Simulation summary

Within DFT (PBE), AgIrF7 [Imma] is found to have a mean atomic volume of 21.7 Å^3/atom. In experiments on AgIrF7 (Pnma), the volume is 15.35 Å³/atom (diffraction).

MnFeF6 [P2_1/c] was studied in r2SCAN+U (remark: the magnetic order is undecided), where its net magnetization equals 0.50 μB/atom.

KLi6AsSe2 [R-3m] (compare: mixture) was studied in RPBE, where its volume V from the Hammer–Hansen–Nørskov functional (RPBE) equals 19.38 Å^3/atom and its formation energy computed using the RPBE functional equals -0.956 eV per atom.

Within DFT (r2SCAN), MnCo2Te [Fm-3m] is found to have a formation energy of 0.07 eV per atom.